Relaxed structures from a DFT study of Pt on Ga's site in GaP (F-43m)

They can include metastable forms and reference structures, such as a clean host or a free molecule. Learned potentials proposed many of the starting structures, and made any amorphous part.

A periodic cell (Ga63P64Pt, charge -2, atomic moments summing to 0.6 μB), relaxed in r2SCAN:
128
Lattice="-10.904 0 10.904 0 10.904 10.904 -10.904 10.904 0" pbc="T T T"
P -4.087 4.088 4.086
P -6.816 6.818 4.088
P -9.541 9.545 4.068
P -12.253 12.275 4.065
Ga -8.189 8.194 5.441
Ga -10.901 10.906 5.429
Ga -13.619 13.618 5.437
Ga -5.452 5.454 5.451
P -6.818 4.088 6.817
P -9.542 6.814 6.81
P -4.088 6.817 6.816
P -12.266 9.548 6.81
P -6.808 9.544 6.808
P -14.998 12.268 6.812
P -9.541 12.267 6.811
P -12.266 14.995 6.805
Ga -8.188 5.447 8.188
Ga -10.907 8.18 8.172
Ga -5.44 8.195 8.19
Ga -13.634 10.904 8.175
Ga -8.173 10.908 8.173
Ga -16.374 13.617 8.191
Ga -10.901 13.635 8.173
Ga -13.627 16.355 8.181
P -9.546 4.082 9.544
P -12.266 6.82 9.542
P -6.81 6.815 9.542
P -14.999 9.548 9.543
P -9.541 9.543 9.54
P -4.064 9.546 9.541
P -12.268 12.269 9.539
P -6.811 12.267 9.541
P -15.003 14.994 9.542
P -9.541 14.997 9.54
P -12.273 17.718 9.534
P -17.747 12.272 9.555
Pt -10.903 0.075 10.902
Ga -10.904 5.444 10.904
Ga -13.636 8.179 10.902
Ga -8.172 8.181 10.906
Ga -16.381 10.906 10.908
Ga -10.904 10.907 10.904
Ga -5.428 10.906 10.899
Ga -13.635 13.634 10.906
Ga -8.173 13.635 10.901
Ga -16.354 16.362 10.921
Ga -10.904 16.373 10.903
Ga -13.595 19.102 10.935
Ga -19.114 13.624 10.957
P -12.184 20.449 12.191
P -12.263 4.082 12.263
P -15 6.815 12.266
P -9.541 6.821 12.266
P -17.745 9.546 12.266
P -12.268 9.543 12.268
P -6.809 9.549 12.265
P -20.451 12.264 12.271
P -14.998 12.268 12.267
P -9.54 12.27 12.268
P -4.062 12.272 12.253
P -17.713 15.007 12.271
P -12.268 14.997 12.267
P -6.806 14.995 12.265
P -14.994 17.723 12.267
P -9.537 17.719 12.273
Ga -13.62 5.448 13.618
Ga -16.369 8.195 13.617
Ga -10.902 8.179 13.635
Ga -13.636 10.908 13.635
Ga -8.175 10.904 13.633
Ga -19.106 10.96 13.61
Ga -21.756 13.629 13.605
Ga -16.365 13.635 13.637
Ga -10.908 13.636 13.634
Ga -5.436 13.618 13.616
Ga -19.077 16.36 13.635
Ga -13.635 16.365 13.635
Ga -8.183 16.356 13.625
Ga -16.348 19.085 13.631
Ga -10.934 19.1 13.601
Ga -13.56 21.781 13.563
P -12.266 6.814 14.998
P -15.001 9.544 14.999
P -9.542 9.547 14.998
P -17.711 12.269 15.001
P -12.267 12.268 14.997
P -6.811 12.268 14.996
P -20.44 15.009 15.002
P -14.992 14.995 14.993
P -9.543 14.995 15.002
P -17.716 17.73 14.994
P -12.268 17.721 14.995
P -14.975 20.458 14.975
Ga -19.075 13.636 16.348
Ga -13.632 19.083 16.348
Ga -13.621 8.193 16.365
Ga -16.356 10.932 16.356
Ga -10.908 10.906 16.378
Ga -13.637 13.635 16.364
Ga -8.191 13.618 16.37
Ga -21.79 16.362 16.358
Ga -16.356 16.36 16.356
Ga -10.924 16.362 16.354
Ga -19.08 19.083 16.363
Ga -16.357 21.796 16.356
P -12.268 9.544 17.739
P -15.001 12.268 17.711
P -9.555 12.273 17.743
P -17.719 14.995 17.72
P -12.271 15.008 17.711
P -20.444 17.721 17.715
P -14.994 17.729 17.718
P -17.738 20.457 17.737
Ga -13.606 10.959 19.101
Ga -16.347 13.635 19.075
Ga -10.957 13.627 19.108
Ga -19.077 16.365 19.077
Ga -13.634 16.359 19.077
Ga -21.779 19.097 19.109
Ga -16.364 19.083 19.08
Ga -19.153 21.78 19.149
P -12.262 12.263 20.443
P -14.999 15.006 20.441
P -17.718 17.722 20.444
P -20.528 20.445 20.518
Ga -13.599 13.624 21.754
Ga -16.358 16.361 21.788
Ga -19.117 19.1 21.775

A periodic cell (Ga63P64Pt, atomic moments summing to 0.6 μB), relaxed in r2SCAN:
128
Lattice="-10.904 0 10.904 0 10.904 10.904 -10.904 10.904 0" pbc="T T T"
Ga -8.2 8.203 0.013
Ga -2.678 0.021 2.685
Ga -5.444 2.724 2.72
Ga -8.174 5.449 2.728
Ga -10.888 8.194 2.721
Ga -5.449 8.174 2.725
P -4.086 4.084 4.087
P -6.813 6.811 4.092
P -9.527 9.539 4.101
P -12.254 12.269 4.089
Ga -2.724 2.726 5.449
Ga -10.904 5.461 5.445
Ga -13.627 8.188 5.448
Ga -2.727 8.173 5.446
Ga -5.453 0.013 5.452
Ga -8.18 2.725 5.455
Ga -5.452 5.449 5.452
Ga -0.002 5.459 5.456
Ga -8.176 8.172 5.46
Ga -10.898 10.902 5.453
P -6.817 4.084 6.818
P -9.541 6.808 6.823
P -4.09 6.812 6.813
P -12.266 9.544 6.817
P -6.813 9.539 6.817
P -14.995 12.269 6.817
P -9.539 12.269 6.817
P -12.268 14.993 6.813
Ga -8.228 0.018 8.22
Ga -5.461 2.724 8.183
Ga -8.186 5.438 8.187
Ga -13.637 5.463 8.172
Ga -2.729 5.451 8.176
Ga -16.363 8.188 8.183
Ga -10.905 8.177 8.18
Ga -5.452 8.175 8.18
Ga -0.014 8.199 8.188
Ga -13.631 10.906 8.179
Ga -8.176 10.905 8.178
Ga -10.904 13.632 8.177
Ga -8.184 16.368 8.184
P -12.267 6.813 9.541
P -6.82 6.811 9.541
P -14.993 9.544 9.543
P -9.54 9.541 9.541
P -4.088 9.546 9.531
P -12.267 12.269 9.542
P -6.814 12.27 9.539
P -14.997 14.991 9.54
P -9.542 14.995 9.543
P -12.27 17.716 9.536
P -9.553 4.066 9.55
P -17.73 12.265 9.556
Pt -10.917 0.131 10.892
Ga -10.904 5.448 10.904
Ga -16.362 5.46 10.904
Ga -5.448 5.459 10.901
Ga -13.63 8.178 10.903
Ga -8.178 8.178 10.904
Ga -2.695 8.212 10.891
Ga -16.36 10.902 10.91
Ga -10.904 10.904 10.904
Ga -5.449 10.904 10.898
Ga -19.101 13.613 10.931
Ga -13.632 13.632 10.904
Ga -8.176 13.632 10.903
Ga -10.903 16.363 10.905
P -12.159 20.474 12.198
P -12.257 4.067 12.256
P -14.988 6.81 12.266
P -9.541 6.814 12.266
P -17.717 9.542 12.279
P -12.268 9.541 12.267
P -6.814 9.544 12.265
P -20.414 12.199 12.327
P -14.994 12.268 12.268
P -9.541 12.269 12.266
P -4.077 12.268 12.251
P -17.72 14.999 12.273
P -12.266 14.994 12.265
P -6.811 14.991 12.267
P -14.98 17.74 12.26
P -9.535 17.714 12.274
Ga -13.622 5.438 13.621
Ga -8.174 5.462 13.634
Ga -10.903 8.178 13.628
Ga -5.446 8.188 13.625
Ga -13.631 10.905 13.63
Ga -8.178 10.906 13.628
Ga -21.786 13.626 13.63
Ga -16.352 13.638 13.631
Ga -10.904 13.632 13.631
Ga -13.624 16.368 13.623
Ga -19.042 10.915 13.677
P -12.267 6.809 14.986
P -14.994 9.539 14.992
P -9.541 9.544 14.99
P -17.695 12.284 15.018
P -12.269 12.27 14.992
P -6.814 12.269 14.991
P -20.437 15.005 14.999
P -14.991 15.011 14.986
P -9.54 14.993 14.995
P -17.714 17.735 14.995
P -12.266 17.733 14.987
P -14.972 20.458 14.972
Ga -13.634 13.64 16.348
Ga -8.181 8.187 16.359
Ga -16.357 10.907 16.355
Ga -10.909 10.903 16.354
Ga -19.08 13.639 16.362
Ga -16.357 16.366 16.355
P -12.278 9.542 17.71
P -15.019 12.285 17.691
P -9.555 12.27 17.721
P -17.723 15.011 17.723
P -12.278 15.011 17.707
P -20.448 17.733 17.725
P -14.999 17.736 17.715
P -17.741 20.457 17.739
Ga -13.67 10.919 19.033
Ga -16.361 13.64 19.078
Ga -10.931 13.634 19.073
P -12.315 12.228 20.375
P -14.999 15.006 20.437
P -17.73 17.737 20.449
P -20.538 20.468 20.53
Ga -13.621 13.624 21.776

A periodic cell (Ga63P64Pt, charge +2, atomic moments summing to 0.6 μB), relaxed in r2SCAN:
128
Lattice="-10.904 0 10.904 0 10.904 10.904 -10.904 10.904 0" pbc="T T T"
Ga -2.735 2.725 0.016
Ga -5.45 5.455 0.008
Ga -8.17 8.194 0.025
Ga -2.748 0.052 2.747
Ga -5.46 2.741 2.728
Ga -0.022 2.723 2.734
Ga -2.726 5.449 2.726
Ga -8.175 5.458 2.729
Ga -10.879 8.193 2.737
Ga -5.442 8.171 2.732
Ga -8.14 10.885 2.765
P -4.088 4.088 4.088
P -6.813 6.814 4.09
P -9.533 9.543 4.103
P -12.263 12.267 4.105
Ga -8.174 2.742 5.441
Ga -0.01 5.456 5.449
Ga -2.733 8.172 5.442
Ga -5.452 0.025 5.451
Ga -2.73 2.741 5.461
Ga -10.897 5.455 5.454
Ga -5.452 5.453 5.452
Ga -13.625 8.184 5.458
Ga -8.171 8.17 5.462
Ga -10.898 10.903 5.464
Ga -5.452 10.903 5.451
Ga -8.179 13.631 5.461
P -6.815 4.087 6.815
P -9.542 6.811 6.82
P -4.089 6.815 6.814
P -12.265 9.542 6.818
P -6.814 9.541 6.814
P -14.99 12.268 6.817
P -9.54 12.27 6.819
P -12.264 14.999 6.818
Ga -2.765 10.89 8.137
Ga -8.158 0.052 8.153
Ga -10.889 2.725 8.166
Ga -5.443 2.74 8.173
Ga -8.178 5.448 8.176
Ga -13.629 5.459 8.178
Ga -2.729 5.458 8.174
Ga -16.35 8.184 8.184
Ga -10.904 8.178 8.181
Ga -5.461 8.171 8.171
Ga -0.028 8.198 8.168
Ga -13.627 10.908 8.181
Ga -8.178 10.904 8.179
Ga -10.904 13.634 8.181
Ga -5.461 13.633 8.177
Ga -8.186 16.361 8.185
P -9.549 4.074 9.546
P -12.265 6.811 9.543
P -6.821 6.811 9.542
P -14.989 9.542 9.542
P -9.541 9.54 9.54
P -4.102 9.547 9.533
P -17.704 12.266 9.543
P -12.266 12.27 9.542
P -6.819 12.271 9.539
P -14.99 14.999 9.543
P -9.544 14.999 9.544
P -12.264 17.73 9.542
Pt -10.904 0.017 10.903
Ga -8.172 2.721 10.88
Ga -10.904 5.453 10.903
Ga -5.453 5.457 10.892
Ga -13.627 8.178 10.904
Ga -8.181 8.18 10.903
Ga -2.731 8.2 10.873
Ga -16.344 10.903 10.908
Ga -10.904 10.905 10.903
Ga -5.465 10.906 10.899
Ga -13.627 13.633 10.903
Ga -8.181 13.634 10.904
Ga -10.903 16.366 10.904
P -12.26 4.074 12.259
P -14.987 6.81 12.265
P -9.543 6.812 12.264
P -17.705 9.543 12.274
P -12.267 9.54 12.266
P -6.818 9.543 12.264
P -20.443 12.189 12.272
P -14.989 12.27 12.267
P -9.542 12.27 12.265
P -4.103 12.268 12.262
P -17.725 14.986 12.275
P -12.263 14.999 12.262
P -6.817 14.999 12.264
P -14.986 17.731 12.268
P -9.542 17.73 12.266
P -12.244 20.497 12.256
Ga -8.181 5.459 13.627
Ga -10.905 8.179 13.625
Ga -5.459 8.185 13.623
Ga -13.63 10.903 13.628
Ga -8.182 10.908 13.626
Ga -16.347 13.631 13.628
Ga -10.904 13.634 13.627
Ga -13.622 16.361 13.621
P -12.265 6.811 14.987
P -14.993 9.541 14.993
P -9.543 9.543 14.989
P -17.708 12.282 15.003
P -12.269 12.271 14.988
P -6.817 12.269 14.989
P -20.436 14.986 14.987
P -14.991 15.005 14.988
P -9.544 14.999 14.989
P -17.718 17.721 14.992
P -12.27 17.728 14.989
P -14.993 20.438 14.993
Ga -8.184 8.184 16.347
Ga -10.909 10.906 16.342
Ga -13.63 13.634 16.346
Ga -16.356 16.361 16.355
P -12.275 9.547 17.705
P -15.005 12.283 17.705
P -9.545 12.269 17.702
P -17.722 15.004 17.721
P -12.277 14.989 17.721
P -20.443 17.73 17.723
P -14.994 17.722 17.718
P -17.719 20.438 17.718
P -12.27 12.2 20.438
P -14.989 14.988 20.434
P -17.723 17.728 20.442
P -20.458 20.496 20.464

A periodic cell (Ga26P27Pt, charge +2, net moment 1 μB), relaxed in HSE06:
54
Lattice="-8.178 0 8.178 0 8.178 8.178 -8.178 8.178 0" pbc="T T T"
Ga -2.729 2.718 0.029
Ga -5.432 5.463 0.038
Ga -2.743 0.076 2.743
Ga -5.453 2.749 2.72
Ga -0.033 2.72 2.729
Ga -2.72 5.433 2.722
Ga -8.133 5.46 2.744
Ga -5.402 8.136 2.77
P -4.082 4.082 4.087
P -6.806 6.814 4.112
P -9.528 9.537 4.113
Ga -5.427 0.075 5.425
Ga -8.144 2.723 5.436
Ga -0.037 5.467 5.434
Ga -2.762 8.144 5.407
Ga -2.717 2.749 5.453
Ga -5.448 5.432 5.45
Ga -10.886 5.454 5.463
Ga -8.168 8.173 5.473
Ga -5.456 10.897 5.462
P -6.822 4.075 6.819
P -9.53 6.806 6.819
P -4.106 6.816 6.807
P -12.235 9.536 6.82
P -6.814 9.544 6.818
P -9.526 12.274 6.821
Ga -5.444 2.718 8.133
Ga -2.733 5.468 8.129
Pt -8.175 0.016 8.176
Ga -8.172 5.452 8.176
Ga -10.877 8.173 8.18
Ga -5.468 8.175 8.171
Ga -8.171 10.905 8.176
P -9.528 4.074 9.527
P -12.238 6.813 9.542
P -6.815 6.809 9.532
P -9.532 9.546 9.532
P -4.111 9.539 9.532
P -12.263 12.259 9.544
P -6.817 12.275 9.531
P -9.506 15.035 9.527
P -14.98 9.434 9.55
Ga -5.462 5.455 10.886
Ga -8.179 8.175 10.877
Ga -10.888 10.898 10.892
P -9.54 6.816 12.241
P -6.82 9.537 12.238
P -12.263 9.564 12.264
P -14.98 12.259 12.265
P -9.545 12.263 12.263
P -12.261 14.972 12.263
P -9.542 9.454 14.974
P -12.26 12.261 14.984
P -15.005 15.039 15.017

A periodic cell (Ga26P27Pt, charge +1), relaxed in HSE06:
54
Lattice="-8.178 0 8.178 0 8.178 8.178 -8.178 8.178 0" pbc="T T T"
Ga -2.728 0.077 2.729
Ga -5.461 2.744 2.715
Ga -2.703 5.387 2.706
Ga -8.154 5.505 2.72
Ga -8.16 10.867 2.741
Ga -5.358 8.121 2.822
P -4.087 4.071 4.09
P -6.794 6.797 4.132
P -9.525 9.538 4.121
Ga -5.452 0.078 5.447
Ga -2.811 8.131 5.365
Ga -5.471 5.387 5.477
Ga -10.899 5.462 5.457
Ga -8.166 8.166 5.477
Ga -10.894 10.923 5.463
Ga -5.462 10.916 5.464
P -6.838 4.015 6.834
P -9.529 6.798 6.827
P -4.125 6.803 6.797
P -12.237 9.537 6.831
P -6.82 9.553 6.822
P -9.534 12.291 6.82
Ga -2.712 5.509 8.147
Pt -8.177 0.191 8.179
Ga -8.177 5.418 8.178
Ga -13.641 5.507 8.206
Ga -10.881 8.166 8.189
Ga -5.473 8.168 8.169
Ga -13.622 10.863 8.192
Ga -8.176 10.924 8.18
Ga -2.738 10.869 8.153
P -9.519 4.015 9.52
P -6.826 6.8 9.529
P -4.115 9.541 9.525
P -9.534 9.553 9.535
P -12.254 12.285 9.542
P -6.819 12.293 9.54
P -9.467 15.1 9.48
P -12.226 6.798 9.561
P -14.907 9.37 9.637
Ga -5.457 5.463 10.898
Ga -8.187 8.168 10.881
Ga -10.892 10.915 10.893
P -9.559 6.802 12.228
P -6.831 9.543 12.238
P -9.546 12.292 12.249
P -12.265 9.583 12.268
P -14.989 12.288 12.282
P -12.267 14.999 12.267
Ga -8.206 5.508 13.639
Ga -8.206 10.873 13.61
P -9.625 9.398 14.898
P -12.283 12.291 14.991
P -15.058 15.1 15.063

A periodic cell (Ga26P27Pt, net moment 1 μB), relaxed in HSE06:
54
Lattice="-8.178 0 8.178 0 8.178 8.178 -8.178 8.178 0" pbc="T T T"
Ga -5.474 5.477 0.015
Ga -2.679 0.032 2.685
Ga -2.715 5.424 2.714
Ga -8.16 5.471 2.718
Ga -5.413 8.169 2.772
P -4.088 4.074 4.09
P -6.801 6.802 4.106
P -9.521 9.54 4.092
Ga -5.499 0.032 5.493
Ga -5.457 5.425 5.469
Ga -10.908 5.463 5.45
Ga -0.016 5.476 5.466
Ga -8.169 8.169 5.458
Ga -10.907 10.893 5.452
P -6.825 4.053 6.824
P -9.536 6.808 6.821
P -4.092 6.808 6.807
P -12.271 9.537 6.835
P -6.812 9.544 6.816
P -9.543 12.258 6.811
Pt -8.188 0.147 8.17
Ga -8.177 5.435 8.178
Ga -2.698 5.481 8.164
Ga -10.903 8.168 8.187
Ga -5.452 8.17 8.171
Ga -13.644 10.886 8.21
Ga -8.176 10.908 8.181
P -9.531 4.052 9.531
P -6.818 6.809 9.536
P -9.543 9.543 9.542
P -4.08 9.539 9.521
P -12.257 12.285 9.54
P -9.424 15.025 9.457
P -12.259 6.804 9.553
P -14.947 9.452 9.606
P -6.807 12.258 9.55
Ga -5.448 5.463 10.906
Ga -8.185 8.171 10.899
Ga -16.325 10.894 10.902
Ga -10.904 10.914 10.904
Ga -5.446 10.89 10.905
P -9.551 6.805 12.254
P -6.835 9.542 12.268
P -12.267 9.559 12.266
P -14.988 12.287 12.278
P -9.546 12.291 12.254
P -12.266 15.023 12.268
Ga -10.94 8.175 13.587
Ga -13.627 10.913 13.631
Ga -8.215 10.901 13.626
P -9.597 9.484 14.919
P -12.279 12.29 14.992
P -15.095 15.025 15.093
Ga -10.897 10.895 16.316

A periodic cell (Ga26P27Pt, charge -1, net moment 2 μB), relaxed in HSE06:
54
Lattice="-8.178 0 8.178 0 8.178 8.178 -8.178 8.178 0" pbc="T T T"
Ga -10.879 8.176 2.702
Ga -5.416 8.169 2.763
P -4.088 4.079 4.09
P -6.809 6.799 4.099
P -9.535 9.539 4.091
Ga -2.759 8.174 5.417
Ga -5.468 5.423 5.471
Ga -13.655 8.176 5.477
Ga -8.173 8.171 5.453
Ga -10.895 10.907 5.461
P -6.823 4.037 6.824
P -9.537 6.8 6.819
P -4.095 6.801 6.811
P -12.265 9.54 6.821
P -6.814 9.548 6.817
P -9.54 12.29 6.817
Pt -8.184 0.174 8.174
Ga -8.178 5.419 8.178
Ga -10.903 8.171 8.183
Ga -5.452 8.172 8.175
Ga -13.642 10.863 8.223
Ga -8.176 10.926 8.179
Ga -10.869 13.68 8.201
P -9.531 4.037 9.533
P -12.257 6.799 9.548
P -6.818 6.8 9.538
P -9.54 9.549 9.541
P -4.087 9.54 9.535
P -12.258 12.279 9.529
P -6.813 12.29 9.542
P -9.47 15.069 9.486
P -14.937 9.457 9.603
Ga -10.885 5.423 10.888
Ga -8.181 8.173 10.903
Ga -16.311 10.865 10.896
Ga -10.908 10.919 10.909
Ga -5.46 10.905 10.895
Ga -13.623 13.624 10.909
Ga -8.201 13.674 10.877
P -9.544 6.801 12.259
P -6.82 9.54 12.268
P -12.266 9.552 12.268
P -15.002 12.281 12.274
P -9.532 12.282 12.258
P -12.266 15.007 12.268
Ga -13.625 10.92 13.626
Ga -8.226 10.87 13.634
Ga -10.911 13.622 13.625
Ga -16.332 13.677 13.662
P -9.603 9.479 14.925
P -12.276 12.281 15.004
P -15.053 15.069 15.059
Ga -10.896 10.869 16.307
Ga -13.66 13.676 16.333

A periodic cell (Ga26P27Pt, charge -2, net moment 1 μB), relaxed in HSE06:
54
Lattice="-8.178 0 8.178 0 8.178 8.178 -8.178 8.178 0" pbc="T T T"
P -4.086 4.088 4.087
P -6.808 6.806 4.065
P -9.53 9.536 4.063
Ga -8.169 8.171 5.43
Ga -10.906 10.88 5.446
Ga -5.456 5.459 5.46
P -6.81 4.067 6.814
P -9.539 6.814 6.812
P -4.059 6.807 6.812
P -12.292 9.536 6.82
P -6.803 9.534 6.808
P -9.546 12.256 6.803
Pt -8.172 0.076 8.175
Ga -8.173 5.439 8.174
Ga -10.922 8.173 8.179
Ga -5.425 8.172 8.172
Ga -13.65 10.891 8.237
Ga -8.173 10.908 8.174
Ga -10.861 13.645 8.21
P -9.534 4.069 9.536
P -12.288 6.808 9.539
P -6.809 6.814 9.54
P -14.994 9.527 9.545
P -9.541 9.537 9.542
P -4.055 9.537 9.53
P -12.256 12.277 9.537
P -6.801 12.258 9.546
P -9.443 14.995 9.457
Ga -10.836 16.311 10.84
Ga -10.894 5.457 10.888
Ga -13.652 8.228 10.878
Ga -8.178 8.173 10.921
Ga -16.295 10.895 10.883
Ga -10.916 10.907 10.92
Ga -5.443 10.881 10.902
Ga -13.612 13.628 10.912
Ga -8.207 13.641 10.869
P -9.54 6.805 12.283
P -12.262 9.521 12.266
P -6.816 9.536 12.288
P -14.986 12.277 12.268
P -9.535 12.275 12.261
P -12.26 15.02 12.265
Ga -10.872 8.229 13.65
Ga -13.607 10.908 13.612
Ga -8.232 10.891 13.648
Ga -10.911 13.623 13.617
Ga -16.32 13.641 13.657
Ga -13.69 16.309 13.687
P -9.528 9.524 14.987
P -12.265 12.274 14.995
P -15.081 14.992 15.072
Ga -10.871 10.889 16.29
Ga -13.664 13.645 16.316

A periodic cell (Ga26P27Pt, charge -3), relaxed in HSE06:
54
Lattice="-8.178 0 8.178 0 8.178 8.178 -8.178 8.178 0" pbc="T T T"
P -4.088 4.095 4.088
P -6.817 6.814 4.064
P -9.545 9.547 4.068
Ga -8.178 8.18 5.428
Ga -5.462 5.469 5.462
Ga -10.895 10.906 5.463
P -6.81 4.061 6.812
P -9.538 6.811 6.816
P -4.062 6.813 6.819
P -12.289 9.545 6.813
P -6.814 9.543 6.815
P -9.541 12.298 6.816
Pt -8.18 0.023 8.176
Ga -8.179 5.42 8.179
Ga -10.926 8.179 8.178
Ga -5.427 8.18 8.178
Ga -8.178 10.932 8.178
Ga -13.666 10.866 8.252
Ga -10.86 13.675 8.251
P -9.545 4.059 9.547
P -12.294 6.816 9.538
P -6.817 6.813 9.539
P -15.034 9.494 9.501
P -9.541 9.543 9.543
P -4.064 9.545 9.545
P -12.266 12.266 9.531
P -6.814 12.298 9.54
P -9.5 15.046 9.506
Ga -10.893 5.47 10.892
Ga -8.179 8.179 10.928
Ga -13.674 8.251 10.861
Ga -16.282 10.865 10.869
Ga -10.922 10.914 10.928
Ga -5.463 10.905 10.892
Ga -13.625 13.606 10.909
Ga -8.247 13.676 10.86
Ga -10.877 16.293 10.879
P -9.539 6.814 12.294
P -12.266 9.515 12.268
P -6.81 9.545 12.288
P -15.003 12.267 12.268
P -9.524 12.266 12.268
P -12.267 14.978 12.268
Ga -13.608 10.913 13.61
Ga -10.909 13.602 13.624
Ga -10.86 8.252 13.674
Ga -8.251 10.863 13.668
Ga -16.286 13.675 13.673
Ga -13.657 16.293 13.655
P -9.496 9.493 15.035
P -12.266 12.265 15.008
P -15.031 15.046 15.03
Ga -10.866 10.864 16.28
Ga -13.674 13.676 16.284

A periodic cell (Ga26P27Pt, charge +3), relaxed in HSE06:
54
Lattice="-8.178 0 8.178 0 8.178 8.178 -8.178 8.178 0" pbc="T T T"
Ga -2.721 2.739 0.065
Ga -5.429 5.441 0.052
Ga -0.087 2.75 2.748
Ga -5.441 2.754 2.718
Ga -2.747 5.464 2.729
Ga -5.449 8.15 2.743
Ga -2.763 0.081 2.772
Ga -8.115 5.435 2.765
P -4.086 4.091 4.088
P -6.818 6.825 4.116
P -9.54 9.537 4.13
Ga -5.418 0.081 5.405
Ga -8.092 2.746 5.432
Ga -0.069 5.437 5.412
Ga -5.429 5.462 5.445
Ga -2.729 8.153 5.435
Ga -2.737 2.753 5.46
Ga -10.882 5.456 5.473
Ga -8.175 8.181 5.486
Ga -5.462 10.889 5.468
P -6.817 4.119 6.819
P -9.542 6.818 6.823
P -4.088 6.833 6.817
P -12.249 9.534 6.823
P -6.814 9.542 6.825
P -9.529 12.258 6.827
Ga -5.451 2.743 8.107
Ga -2.752 5.44 8.122
Ga -8.178 5.481 8.179
Ga -10.889 8.18 8.181
Ga -5.463 8.184 8.174
Ga -8.177 10.892 8.179
Pt -8.172 16.263 8.188
P -9.54 4.116 9.537
P -12.267 6.833 9.538
P -6.809 6.82 9.53
P -15.073 9.496 9.488
P -9.541 9.541 9.533
P -4.103 9.539 9.535
P -6.825 12.26 9.53
P -12.275 12.25 9.557
P -9.54 15.012 9.57
Ga -5.474 5.46 10.885
Ga -8.18 8.18 10.868
Ga -10.891 10.889 10.891
P -9.539 6.829 12.241
P -6.816 9.536 12.226
P -12.267 9.561 12.267
P -14.976 12.246 12.261
P -9.555 12.244 12.279
P -12.266 14.954 12.269
P -12.257 12.25 14.982
P -15 15.018 14.966
P -9.448 9.481 15.051

A periodic cell (Ga26P27Pt, charge +1, net moment 2 μB), relaxed in HSE06:
54
Lattice="-8.178 0 8.178 0 8.178 8.178 -8.178 8.178 0" pbc="T T T"
Ga -5.443 5.439 0.035
Pt -8.172 8.168 0.005
Ga -2.702 0.039 2.704
Ga -5.444 2.723 2.732
Ga -8.144 5.438 2.74
Ga -2.735 5.462 2.731
P -4.089 4.087 4.089
P -6.81 6.822 4.09
P -9.529 9.54 4.091
Ga -2.735 2.722 5.444
Ga -0.037 5.439 5.438
Ga -5.444 5.462 5.446
Ga -5.477 0.039 5.473
Ga -8.161 2.744 5.455
Ga -10.897 5.462 5.46
Ga -8.172 8.177 5.457
Ga -5.449 10.898 5.452
P -6.814 4.104 6.814
P -9.539 6.82 6.817
P -4.087 6.825 6.811
P -12.268 9.538 6.827
P -6.811 9.54 6.813
P -9.542 12.243 6.812
Ga -2.735 5.441 8.138
Ga -10.898 2.742 8.197
Ga -5.455 2.746 8.157
Ga -8.178 5.465 8.178
Ga -10.9 8.177 8.182
Ga -5.456 8.178 8.174
Ga -8.177 10.891 8.178
P -9.542 4.105 9.542
P -12.269 6.824 9.545
P -6.816 6.821 9.54
P -15.013 9.528 9.529
P -9.544 9.54 9.544
P -4.088 9.539 9.53
P -6.813 12.245 9.544
P -9.49 14.961 9.494
P -12.267 12.267 9.551
Ga -8.198 2.749 10.905
Ga -5.457 5.464 10.897
Ga -13.631 8.187 10.906
Ga -8.183 8.178 10.899
Ga -10.903 10.898 10.907
P -9.546 6.822 12.265
P -12.265 9.543 12.269
P -6.826 9.541 12.266
P -14.981 12.268 12.266
P -9.55 12.267 12.271
P -12.265 15 12.268
Ga -10.899 8.187 13.632
P -9.514 9.52 15.013
P -12.263 12.266 14.985
P -15.045 14.96 15.039

A periodic cell (Ga26P27Pt, charge -1), relaxed in HSE06:
54
Lattice="-8.178 0 8.178 0 8.178 8.178 -8.178 8.178 0" pbc="T T T"
Ga -10.81 8.169 2.647
P -4.089 4.083 4.089
P -6.804 6.808 4.078
P -9.521 9.542 4.072
Ga -8.169 8.171 5.439
Ga -10.927 10.866 5.442
Ga -5.449 5.459 5.462
Ga -8.192 13.612 5.459
P -6.817 4.087 6.818
P -9.545 6.825 6.817
P -4.056 6.813 6.809
P -12.305 9.535 6.838
P -6.802 9.535 6.807
P -9.556 12.222 6.799
Pt -8.172 0.067 8.183
Ga -8.177 5.457 8.179
Ga -10.927 8.172 8.189
Ga -5.428 8.172 8.168
Ga -13.658 10.915 8.231
Ga -8.178 10.888 8.177
Ga -10.863 13.63 8.175
Ga -5.493 13.629 8.176
P -9.39 14.951 9.436
P -9.539 4.087 9.538
P -12.3 6.813 9.545
P -6.809 6.826 9.54
P -9.552 9.535 9.549
P -4.051 9.536 9.519
P -12.258 12.293 9.545
P -14.998 9.539 9.573
P -6.801 12.224 9.555
Ga -10.909 5.459 10.892
Ga -13.65 8.226 10.899
Ga -8.187 8.171 10.917
Ga -16.314 10.929 10.899
Ga -10.918 10.911 10.916
Ga -5.432 10.867 10.912
Ga -8.166 13.612 10.896
Ga -13.615 13.651 10.913
P -9.553 6.807 12.278
P -12.265 9.537 12.269
P -6.833 9.541 12.285
P -14.977 12.29 12.274
P -9.553 12.288 12.263
P -12.264 15.048 12.268
Ga -10.881 8.228 13.637
Ga -13.612 10.912 13.622
Ga -8.222 10.923 13.639
Ga -10.916 13.648 13.622
Ga -5.545 8.168 13.709
P -9.531 9.535 14.97
P -12.272 12.292 14.993
P -15.144 14.95 15.097
Ga -10.874 10.912 16.302
